First-principles data

formula; symmetry; case; experiment; functional; remark; result
B1 Ni2; Fm-3m; neutral nickel vacancy defect, 24-atom cell, B-rich growth conditions; -; MS-PBEl; -; E_form 1.56 eV
Al2 Rh1 Zr1; P4/mmm; gallium-on-aluminum substitution, 1 in every 16 substituted; -; r2SCAN+SOC; -; energy of substitution 0.34 eV
Al1 Au5 Mn1; P4/mmm; zinc-on-manganese substitution, 1 in every 4 substituted; -; BEEF-vdW; doubtful: it includes the strain energy of another functional's geometry; energy of substitution -0.09 eV
MgZn2P2; P-3m1; -; -; r2SCAN; -; atomic volume 17.3 A^3/atom
Sb1 Se2; R-3m; two-dimensional (2D) nanosheet, 1L; -; r2SCAN-L; doubtful: it includes the strain energy of another functional's geometry; E_f -0.13 eV/atom
V2FeNi3Zn6; I4mm; -; -; SevenNet-l3i5 (machine-learned potential); -; bulk modulus B 146 GPa
Al2 Co1 Fe4; R-3m; -; -; LDA; -; computed VBM–CBM gap 0.00 eV
Bi1 Sn3 Te4; R-3m; -; -; HSE06; -; computed VBM–CBM gap 0.00 eV
Ca1 O8 P2 Zr1; C2/m; -; -; MACE-MPA-0 (machine-learned potential); -; bulk modulus B 62 GPa
ordered Hf0.5Zr0.5Zn; P4/mmm; niobium-on-zirconium substitution, 1 in every 8 substituted; -; r2SCAN+D3(BJ)-ATM; -; energy of substitution 0.92 eV
SrI2; R-3m; -; -; r2SCAN+D3(BJ); -; computed E_g^dir 4.643 eV
Au1 Cu2 Zn1; P4/mmm; neutral copper vacancy defect, calculated in a cell of 32 atoms; -; r2SCAN; -; DOS near E_F (about ±0.4 eV) 0.288 states/eV per atom
Mn1 Sb1 Te1; P3m1; -; -; HSE06; -; magnetic moment 1.00 μB/atom
C1 Si1 V3(110) surface; Cmcm; 11.5 Å thick film; -; HISS; -; WF 3.56 eV
Hf2 Se2 Te4 Ti1; C2/m; two-dimensional (2D) nanosheet, 1L; -; vdW-DF3-opt2; -; computed VBM–CBM gap 0.00 eV
Fr1 Te1; Pbam; selenium-on-tellurium substitution, 1 in every 16 substituted; -; HSE06; -; "lattice constant a 6.382 Å; cell length b 12.02 Å; c 5.092 Å; average distance from the impurity site to its closest neighbour 2.592 Å; relative change in volume per atom -0.043 %"
B2 C2 Y1; I4/mcm; tantalum-on-yttrium substitution, 1 in every 8 substituted; -; HISS; -; DOS near E_F (about ±0.4 eV) 0.129 states/eV per atom
Pb1 Rh3; Fmmm; -; -; PBEsol+DMFT; -; "highest long-lived on-site d-electron moment in the paramagnetic (PM) phase 0.254 μ_B; largest instantaneous d-shell magnetic moment 1.265 μ_B; quasiparticle mass renormalisation 1.283"
H1 I1 O1 Pb1; C2/m; two-dimensional (2D) nanosheet, 1L; -; BEEF-vdW; -; ionization potential 5.93 eV
Ce1 P1 Pd1; P6_3/mmc; boron-on-phosphorus substitution, 1 in every 8 substituted; -; r2SCAN; -; "DOS near E_F (about ±0.4 eV) 0.769 states/eV per atom; electron spin polarization in an energy window around E_F 60.75 %; total spin magnetic moment of the cell 6.591 μ_B; maximum site-projected spin moment 0.878 μ_B"
Al1 Mg3 Y3 Zn2(10-10) surface; P-62m; 6.6 Å thick film; -; HISS; doubtful: it includes the strain energy of another functional's geometry; E_surf 1.33 J/m²
Al2 B2 Ga1 N5(010) surface; Imm2; 14.3 Å thick film; -; sX-LDA; -; ionization potential 4.90 eV
Cu2 S3 Sn1; Cmc2_1; -; Cu2 S3 Sn1 (Cc): volume 20.06 Å³/atom (293 K, diffraction); PBEsol; -; atomic volume 19.5 A^3/atom
Cd2 Te3 Zn1; Cc; sulfur-on-tellurium substitution (site 2 of 3), 1 in every 18 substituted; -; PBEsol; -; energy of substitution -0.43 eV
Cu1 In1 La1; P31m; -; -; r2SCAN; -; "lattice constant a 7.575 Å; c 4.259 Å"
Ca6 Mg2 N1; Fm-3m; neutral calcium self-interstitial, calculated in a cell of 36 atoms; -; HSEsol; -; DOS near E_F (about ±0.4 eV) 0.614 states/eV per atom
Ba4 I5 P1; C2/m; -; -; HSE06; -; computed E_g^dir 2.496 eV
Cu2 Hg1 Sn1 Te4; I-42m; beryllium-on-copper substitution, 1 in every 8 substituted; -; r2SCAN; -; "lattice constant a 6.257 Å; c 12.40 Å; avg. dopant–NN distance (4 neighbors) 2.509 Å; relative change in volume per atom 0.154 %"
Sr3Zn11; C2/m; neutral O interstitial, 28-atom cell, Sr-rich; -; HSE06; doubtful: it includes the strain energy of another functional's geometry; E_form -3.12 eV
MnNb2Ge; Ama2; -; -; r2SCAN; doubtful: a missing or small moment may come from starting with too little spin, or none; atomic volume 15.1 A^3/atom
Nb2 Se2 Te4 W1; P3m1; neutral niobium vacancy defect (site 1 of 2), calculated in a cell of 36 atoms; -; LDA; -; DOS near E_F (about ±0.4 eV) 0.510 states/eV per atom
Ge4 Si4 Ti3 V1; C2; neutral hydrogen interstitial defect, vs. pure elements, 36 atoms/cell; -; LDA; doubtful: it includes the strain energy of another functional's geometry; E_form 0.15 eV